Computed values

According to HSE06+D3, monoclinic CI₃F₃Si (C2/m, No. 12) (at 3 GPa) has a calculated minimum direct band gap of 3.602 eV and a directionally averaged hole effective mass (harmonic mean) of 1.294 mₑ.
According to B3LYP+SOC, C2H18CdN2O12S2 (P-1) has a calculated minimum direct band gap of 6.800 eV.
At the HSE level, MgBe7S5Se3 (P3m1) shows a calculated minimum direct band gap of 4.473 eV, a directionally averaged hole effective mass (harmonic mean) of 0.552 mₑ and an optical transition energy (median) of 8.124 eV.
At the HSEsol level, orthorhombic Ca₂GeSe₄ (Cmmm, No. 65) shows a calculated minimum direct band gap of 0.355 eV.
At the HSE level, ScGa2YN4 (Pmm2) shows a calculated minimum direct band gap of 3.265 eV and an optical transition energy (median) of 7.322 eV.
According to TPSS, orthorhombic CsInTe₂ (Ama2, No. 40) has a calculated minimum direct band gap of 1.774 eV.
At the evGW@r2SCAN level, rhombohedral ScB₆As₇ (R3, No. 146) shows a calculated minimum direct band gap of 2.693 eV.
According to HSE, Sn2TiS6 (P-31m) has a calculated minimum direct band gap of 1.193 eV.
At the MN12-SX level, orthorhombic SrGa₂O₄ (strontium gallate) (Pnma, No. 62) shows a calculated minimum direct band gap of 4.967 eV.
According to rMGGAC, orthorhombic C₅H₅NO₃ (Pnma, No. 62) (at 1 GPa) has a calculated minimum direct band gap of 4.301 eV.
At the r2SCANh level, cubic Mg₄Se₃S (P4̄3m, No. 215) shows a calculated minimum direct band gap of 3.959 eV.
At the r²SCAN level, tetragonal copper cadmium germanium selenide (-2.4% uniaxial strain along [110]) (remark: doubtful: the gap is so narrow that the bands may be crossed or inverted) shows a calculated minimum direct band gap of 0.117 eV. When Cu2CdGeSe4 (I-42m) is measured, the optical gap is 1.2 eV (taken as a direct gap, at 300 K, from a Tauc plot of absorption, on a single crystal).